{"formula": "Mg2ZnWO6", "sg": "#146", "xc": "B1WC", "calculated largest energy gap near the Fermi level [eV]": 4.416, "calculated energy gap between occupied and unoccupied states [eV]": 4.416}
{"formula": "Zr2WVC4", "sg": "#160", "xc": "HSE", "electronic density of states near the Fermi level (within about 0.2 eV) [states/eV per atom]": 0.245}
{"formula": "ZrTi6Ge4", "sg": "#12", "case": "Si_Ge center (10-fold site), site fraction 1/12", "xc": "r²SCAN", "electronic density of states near the Fermi level (within about 0.4 eV) [states/eV per atom]": 0.896}
{"formula": "Ge8S3Se4Te", "sg": "#6", "case": "neutral V_S center (site 2 of 3), 32-atom host supercell, chemical potentials taken from the elemental phases", "xc": "DFT-LDA", "remark": "doubtful: it includes the strain energy of another functional's geometry", "energy of formation [eV]": 2.50}
{"formula": "BaZrO3", "sg": "#140", "case": "Pt_Zr center, site fraction 1/8", "xc": "DFT-LDA", "calculated largest energy gap near the Fermi level [eV]": 1.917, "calculated energy gap between occupied and unoccupied states [eV]": 1.917, "experimental value": "undoped BaZrO3 (Pm-3m): band gap 4.93 eV (powder, diffuse reflectance)"}
{"formula": "Hf2NbCN2", "sg": "#107", "case": "(100)-oriented surface, d_slab = 9.5 Å", "xc": "rev-vdW-DF2", "work function φ [eV]": 3.67}
{"formula": "BaMg3", "sg": "#225", "case": "(110)-oriented surface, d_slab = 11.0 Å", "xc": "TM", "electronic density of states near the Fermi level (within about 0.2 eV) [states/eV per atom]": 0.839}
{"formula": "Ni3AlTe4", "sg": "#121", "xc": "PBEsol+DMFT", "largest long-lived d-shell local moment in the paramagnetic state [μ_B]": 0.238, "largest instantaneous d-shell moment m_inst [μ_B]": 1.021, "mass enhancement factor": 1.646}
{"formula": "TiCu2Al", "sg": "Fm-3m", "case": "Sn substituting for Al, 1 in 8", "xc": "r2SCAN+SOC", "electronic density of states near the Fermi level (within about 0.4 eV) [states/eV per atom]": 0.444}
{"formula": "Pb5SnTe6", "sg": "#12", "case": "(010)-oriented surface, d_slab = 13.6 Å", "xc": "GGA-PBEsol", "surface energy [J/m^2]": 0.34}
{"formula": "Y4ZnGa3", "sg": "Imm2", "xc": "GGA-PBEsol", "electronic density of states near the Fermi level (within about 0.2 eV) [states/eV per atom]": 0.968}
{"formula": "Ti2TaB6", "sg": "#191", "case": "Ga_B center, site fraction 1/18", "xc": "r2SCAN+SOC", "electronic density of states near the Fermi level (within about 0.4 eV) [states/eV per atom]": 0.227}
{"formula": "Hf6ZrTiN2", "sg": "#225", "xc": "AM05", "cell volume per atom [Å³/atom]": 17.5}
{"formula": "Bi2Ge3O9", "sg": "#176", "xc": "GGA-PBEsol", "calculated largest energy gap near the Fermi level [eV]": 2.958, "calculated energy gap between occupied and unoccupied states [eV]": 2.958}
{"formula": "IrPt2Ni3Al6", "sg": "P4mm", "case": "neutral Pt vacancy (next to 8 Al, 1 Ni and 5 Pt), 48-atom cell", "xc": "SG4", "remark": "doubtful: a reported test of magnetic order or of stability may not show what is said of it", "electronic density of states near the Fermi level (within about 0.4 eV) [states/eV per atom]": 0.378}
{"formula": "TaNb4Si3", "sg": "#15", "case": "neutral Ta_Nb center, 32-atom host supercell, chemical potentials taken from the elemental phases", "xc": "r2SCAN+SOC", "remark": "doubtful: it includes the strain energy of another functional's geometry", "energy of formation [eV]": 0.14}
{"formula": "Sc2Hf2N3", "sg": "C2/m", "case": "(110) surface, 9.1 Å film", "xc": "r²SCAN", "electronic density of states near the Fermi level (within about 0.2 eV) [states/eV per atom]": 0.553}
{"formula": "ordered Sn0.5Si0.5O2", "sg": "#65", "case": "S_O center (3-fold site), site fraction 1/16", "xc": "GGA-PBEsol", "energy of substitution [eV]": 4.18}
{"formula": "CoAl2", "sg": "#123", "case": "neutral Co_i center, 24-atom host supercell", "xc": "GGA-PBEsol", "electronic density of states near the Fermi level (within about 0.4 eV) [states/eV per atom]": 0.452}
{"formula": "In2S3", "sg": "Cmc21", "case": "sheet, 2 layers", "xc": "r2SCAN+D3(BJ)-ATM", "mh* (harmonic average over directions) [m_0]": 1.821}
{"formula": "RuPdP", "sg": "#216", "case": "Pt_Pd center, site fraction 1/8", "xc": "r²SCAN", "energy of substitution [eV]": -0.04}
{"formula": "GdOCl", "sg": "P4/nmm", "case": "(100) surface, 9.7 Å film", "xc": "GGA-PBEsol", "calculated Eg [eV]": 2.73}
{"formula": "MgAgBi", "sg": "#129", "xc": "GGA-PBEsol", "electronic density of states near the Fermi level (within about 0.4 eV) [states/eV per atom]": 0.229}
{"formula": "La3Cu2Al3", "sg": "#11", "case": "Ni_Cu center, site fraction 1/8", "xc": "r²SCAN", "unit cell dimension a [Å]": 4.651, "b [Å]": 15.17, "c-axis lattice parameter [Å]": 5.679, "mean dopant-site bond length (CN = 4) [Å]": 2.527, "relative change in volume per atom [%]": -0.669}